Computed values

C5H11NO2 (space group P21/c, No. 14), under 6 GPa pressure | r2SCAN+D3(BJ)-ATM (remark: doubtful) | average electron effective mass: 3.79 mₑ
Na2ScBiSe2S2 (space group P2/m, No. 10), (001) biaxial strain, ε = +0.5% | vdW-DF-cx (remark: doubtful) | average electron effective mass: 0.77 mₑ
C8H18N2O4 (space group C2/m, No. 12), under 2 GPa pressure | vdW-DF | average electron effective mass: 2.66 mₑ
phenacite-type Ge3N4, strained +3.6% in shear between [1-100] and [11-20] | r2SCAN meta-GGA | average electron effective mass: 0.25 mₑ
Sn2H2Cl4 (space group P21/c, No. 14) | DFT-LDA (remark: doubtful: it relaxed to a cell whose proportions differ from the given one's by over 8%) | average electron effective mass: 0.94 mₑ
Li2BaSnSTeSe2 (space group Cm, No. 8) | r2SCAN meta-GGA | average electron effective mass: 0.45 mₑ
RbMgAs (space group P4/nmm) | DFT (PBEsol) | average electron effective mass: 0.13 mₑ
Mg4MnCd3S4Te4 (space group Cm, No. 8), +4.5% axial strain along [010] at fixed cross-section | r2SCAN meta-GGA (remark: doubtful: the result may have an error that comes from the set-up or the analysis) | average electron effective mass: 0.19 mₑ
TaS2H (space group R3m, No. 160) | optB88-vdW | average electron effective mass: 0.43 mₑ
SrTiO3 (space group Amm2), on the lattice of BaTiO3 | r2SCAN meta-GGA | average electron effective mass: 0.85 mₑ [observed: SrTiO3 (Pm-3m): electron mass 1.5 mₑ (a cyclotron mass, at a low temperature, by quantum oscillations, on electron-doped single crystals)]
C6H5NO3 (space group P21/m, No. 11), under 1 GPa pressure | optB86b-vdW | average electron effective mass: 1.89 mₑ
SrO2 (space group Pnma, No. 62), (010) biaxial strain, ε = +0.5% | r2SCAN meta-GGA (remark: doubtful: the k-points may have missed a band edge, or a crossing of bands) | average electron effective mass: 1.07 mₑ